Computed values

HSE06@PBE predicts that ordered InP0.8As0.2 in I-4, No. 82 (at 4 GPa) has a calculated smallest direct gap of 1.250 eV. PET-OMat-S (machine-learned potential) gives ordered CdSe0.8Te0.2 in I-4m2, No. 119 an atomic volume of 31.1 Å3/atom. GGA-PBEsol gives ThPt5 in P6/mmm, No. 191 a calculated energy gap of 0.00 eV. As measured, ThPt5 (phase not stated) has a band gap of 0 eV (a metal, no gap). PET-OMAD-S (machine-learned potential) predicts that 2H-copper gallium oxide has an atomic volume of 10.9 Å3/atom. When CuGaO2 (R-3m) is measured, the volume is 11.32 Å³/atom (diffraction). GGA-PBE gives Ta2W3N5 in P-6m2 (+0.8% biaxial strain in the (0001) plane) a perpendicular strain ε⊥ along the (0001) normal of -0.481 %. GGA-PBE gives hafnium monosilicide in Cmcm, No. 63 a volumetric mass density of 9.678 g cm⁻³, a mean NN distance of 2.718 angstrom, a lattice parameter along the a axis of 3.893 angstrom, a cell parameter along the b axis of 4.813 angstrom, a c-axis lattice parameter of 7.567 angstrom and a shortest interatomic distance involving Hf of 2.718 angstrom. Measurements on HfSi (FeB type, Pnma) find a density of 10.27 g/cm³. GGA-PBEsol predicts that CdAgCu in Imma, No. 74 (-1% biaxial strain in the (010) plane) has a calculated energy gap of 0.00 eV. GGA-PBEsol predicts that TaSi in Fm-3m, No. 225 has an atomic volume of 16.6 Å3/atom. r²SCAN predicts that Y2ZnP2Br2 in R3m (remark: doubtful) has a hole eff. mass (directional harmonic avg.) of 2.253 mₑ. MACE-MPA-0+D3(BJ) (machine-learned potential) predicts that magnesium tin nitride in P3m1, No. 156 (-3% biaxial strain in the (0001) plane) has an atomic volume of 13.6 Å3/atom. GGA-PBE predicts that LaB3O6 in C2 has a calculated energy gap of 4.72 eV. GGA-PBE gives Ca2HgSb in Fm-3m, No. 225 (+3% biaxial strain in the (111) plane) a D(E) averaged from about 0.2 eV below to about 0.2 eV above EF of 0.771 states/eV per atom and a mean Fermi speed of 5.484 10⁵ m/s. PBE+D3(BJ) gives ReMoS3Se in P3m1, No. 156 (at 6 GPa) a D(E) averaged from about 0.2 eV below to about 0.2 eV above EF of 0.522 states/eV per atom. GGA-PBE predicts that Ag2ZnSnTe4 in I-42m, No. 121 (-4.5% uniaxial strain along [001]) has a calculated energy gap of 0.00 eV. GGA-PBEsol predicts that CaCdO2 in P4/mmm has an atomic volume of 14.3 Å3/atom. PBE+D3(BJ) predicts that ordered InSe0.5S0.5 in Cm, No. 8 (Cm order with 67% unlike pairs) has a lattice parameter along the a axis of 16.54 angstrom, a cell parameter along the b axis of 3.960 angstrom, a c-axis lattice parameter of 13.69 angstrom, a volumetric mass density of 5.090 g cm⁻³ and a mean NN distance of 2.569 angstrom.